BEEF-vdW run on Gd3O4I [R-3m] finished: calculated VBM–CBM gap = 1.91 eV
HSE06+D3 run on TlGeON [Pca21] finished: calculated direct gap Eg^dir = 3.62 eV, density = 7.92 g/cm³, E_hull (compound itself excluded from the hull) = 67 meV/atom
r2SCAN meta-GGA run on Heusler Pd2MnIn finished: volume = 16.2 Å^3/atom
r2SCAN meta-GGA run on CaPrMg4 [P4/nmm] (remark: 4f moments left out) finished: net spin moment = 0.00 μ_B/atom
r2SCAN meta-GGA run on LaPd2Si2 [I4/mmm] finished: density = 7.41 g/cm³, E_hull (compound itself excluded from the hull) = -45 meV/atom, cohesive energy = 5.25 eV per atom, Fermi-level density of states = 0.46 per eV per atom
VASP (PBEsol with hybrid band edges) run on ZnTe:Li (N_Li = 10^17.5 cm⁻³, T_growth = 600 °C, anion share = 1) finished: base-10 logarithm of the hole concentration per cm³ = 17.32, acceptor binding energy = 0.0447 eV, log10 of the solid solubility limit in atoms/cm³ = 20.10, thermodynamic supersaturation = -0.407 eV
r2SCAN meta-GGA run on CaAl2ThO6 [Pmn21] finished: volume = 10.5 Å^3/atom
r2SCAN meta-GGA run on WMo7N12 [C2], (13-1) surface finished: surface energy = 2.59 J m-2
DFT (PBE) run on Pa3Sb [Pm-3m] finished: formation energy = -0.36 eV per atom
r2SCAN meta-GGA run on Ca5Pt2 [C2/c] finished: formation energy = -0.74 eV per atom
r²SCAN+U run on NaNi3O6 [Cm] (remark: the magnetic order is undecided) finished: net spin moment = 0.10 μ_B/atom
r²SCAN+rVV10 run on AlN [Fm-3m] finished: volume = 8.2 Å^3/atom; vs observed: AlN (P63mc): volume 10.43 Å³/atom (diffraction)
DFT (PBE) run on Ba2CuS [P-3m1] finished: formation energy = -1.02 eV per atom
an optimally tuned hybrid with spin-orbit coupling run on InGe2SbO8 [C2/c] finished: calculated VBM–CBM gap = 4.15 eV
the study of a defect (r²SCAN+rVV10, against HSE06's band edges) run on In2ZrI6 [P21/c], interstitial H finished: defect formation energy at mid-gap under the most favorable growth conditions = 1.71 eV
DFT (PBEsol) run on PtSnSb [P213] finished: density = 10.60 g/cm³, Fermi-level density of states = 0.65 per eV per atom